Calculations on ordered Ta0.5Nb0.5Co2Al3 (space group I4/mmm, tetragonal) (+1% biaxial strain in the (100) plane, other dimensions held) with BEEF-vdW yield an electronic density of states near the Fermi level (within about 0.4 eV) of 0.554 states/eV per atom, a total energy per atom referenced to zero strain of 2.892 meV/atom and an avg. in-plane stress (+ = tension) of 3.622 GPa.
With PBEsol, we obtain for L12 Rh3Nb (-1.5% biaxial strain in the (110) plane) (remark: without LO-TO splitting) a top zone-centre optical mode of 245 1/cm.
Calculations on HfZrNi4 (space group F-43m) with PBEsol yield an electronic density of states near the Fermi level (within about 0.2 eV) of 0.852 states/eV per atom, a polycrystalline shear modulus in the Voigt-Reuss-Hill approximation of 87.82 GPa, an E_Hill of 228.5 GPa, an elastic stiffness constant C11 of 294.1 GPa, an elastic stiffness constant C12 of 140.2 GPa and an elastic stiffness constant C44 of 95.90 GPa.
Calculations on TaNbMo2C3 (space group R3m) with PBEsol yield an electronic density of states near the Fermi level (within about 0.2 eV) of 0.461 states/eV per atom, a polycrystalline shear modulus in the Voigt-Reuss-Hill approximation of 137.7 GPa, an E_Hill of 356.8 GPa, an elastic stiffness constant C11 of 503.7 GPa, an elastic stiffness constant C12 of 149.4 GPa and an elastic stiffness constant C13 of 207.3 GPa.
Calculations on Hg3ZnSeTe3 (space group Pmm2) (+2.4% biaxial strain in the (001) plane) with HISS yield a calculated lowest direct band-gap energy E_dir of 0.570 eV, a total energy per atom referenced to zero strain of 6.635 meV/atom and an avg. in-plane stress (+ = tension) of 1.351 GPa.
Calculations on c-BAs (+1.6% uniaxial strain along [110], other dimensions held) with GFN1-xTB (tight binding) yield a calculated band gap E_g of 1.19 eV. Experiment gives unstrained BAs (F-43m) a band gap of 1.8 eV (approximate value).
Calculations on MoCu2Al (space group P4/mmm) with r2SCAN yield an e-ph resistivity at 300 K (I ∥ ab) of 20.73 μΩ cm, a phonon resistivity ρ_ph parallel to c at T = 300 K of 20.37 μΩ cm, an electron-phonon coupling constant λ of 0.301 and an electron mean free path at 300 K of 7.507 nm.
With HSE06, we obtain for Nb4N5 (space group I4/m) (+0.8% biaxial strain in the (001) plane) an electronic density of states near the Fermi level (within about 0.2 eV) of 0.163 states/eV per atom, a total energy per atom referenced to zero strain of 2.709 meV/atom and an avg. in-plane stress (+ = tension) of 4.794 GPa.
With LDA+SOC, we obtain for CaKP (space group P-62m, hexagonal) a calculated band gap E_g of 0.42 eV.
Calculations on ordered Ga0.25Al0.75P0.5Sb0.5 (space group R3m, rhombohedral) (+3.6% shear strain between [11-20] and [1-100]) with AM05 (remark: doubtful: the gap is so narrow that the bands may be crossed or inverted) yield a calculated band gap E_g of 0.04 eV.
Calculations on ordered MgS0.5Se0.5 (space group R-3m, rhombohedral) with LDA yield a volume of 18.2 Å^3/atom.
With HSE06, we obtain for RhCoLa2Si6 (space group Amm2, orthorhombic) an electronic density of states near the Fermi level (within about 0.4 eV) of 0.271 states/eV per atom, a polycrystalline shear modulus in the Voigt-Reuss-Hill approximation of 78.03 GPa, an E_Hill of 194.4 GPa, a maximum zone-centre phonon frequency ω_max of the modelled cell of 397.4 1/cm, a Poisson's ratio (Voigt–Reuss–Hill average) of 0.246 and a longitudinal acoustic velocity (polycrystalline average) of 6.267 km/s.
With PBEsol, we obtain for Cr6Ta3ZrHf2 (space group Cmmm, orthorhombic) a magnetization M of 0.28 μB per atom.
Calculations on β′-MoO3 (space group P21/c) (+2.25% shear strain between [010] and [001]) with PBEsol yield a total energy per atom referenced to zero strain of 0.999 meV/atom and a shear stress of 1.077 GPa.
With PBEsol, we obtain for MoNb2TiN4 (space group P3m1, trigonal) a lowest optical phonon frequency at Γ (imaginary shown as negative) of 136.1 1/cm.
With r2SCAN, we obtain for InAgTe2 (space group I-42m, tetragonal) (+0.5% biaxial strain in the (110) plane) a total energy per atom referenced to zero strain of 0.256 meV/atom and an avg. in-plane stress (+ = tension) of 0.232 GPa.
With HISS, we obtain for TiCu2Al (space group F-43m) an electronic density of states near the Fermi level (within about 0.2 eV) of 0.423 states/eV per atom and a ⟨v_F⟩ of 4.832 10⁵ m/s.
With HISS, we obtain for ordered In0.5Al0.5As0.75Sb0.25 (space group R3m, rhombohedral) (+3% uniaxial strain along [1-100], other dimensions held) a calculated band gap E_g of 0.48 eV.
With r2SCAN+SOC, we obtain for SnAuPd2Ag2 (space group P1, triclinic) an electronic density of states near the Fermi level (within about 0.4 eV) of 0.317 states/eV per atom and a ΔE_mix vs. C2 Ag4AuSn and C2 Pd4AuSn of -31.44 meV/atom.
Calculations on Ni2BaSi (space group R-3m, rhombohedral) with PBEsol yield a direction-averaged ρλ of 10.44 10⁻¹⁶ Ω m², a product of resistivity and electron mean free path in the ab plane of 7.666 10⁻¹⁶ Ω m², a ρ × λ parallel to the c axis of 37.57 10⁻¹⁶ Ω m², a Poisson's ratio (Voigt–Reuss–Hill average) of 0.336, a longitudinal acoustic velocity (polycrystalline average) of 4.347 km/s and a S-wave velocity of the polycrystalline material of 2.163 km/s.
Calculations on SnAg2Au (space group P4/mmm, tetragonal) with HSE06 yield a lowest optical phonon frequency at Γ (imaginary shown as negative) of 62.04 1/cm.
Calculations on zincblende AlAs (-0.5% biaxial strain in the (111) plane) with LDA yield a calculated lowest direct band-gap energy E_dir of 1.827 eV. In experiments on unstrained AlAs (zincblende, F-43m), the smallest direct gap is 3.02 eV (300 K, earlier measurement quoted from literature).
With MACE-MPA-0 (machine-learned potential), we obtain for ordered Mg0.2Zn0.8O (space group C2/m, monoclinic) (remark: without LO-TO splitting) a top zone-centre optical mode of 497 1/cm.
With LDA, we obtain for Ga2PN (space group P4/mmm, tetragonal) a volume of 13.1 Å^3/atom.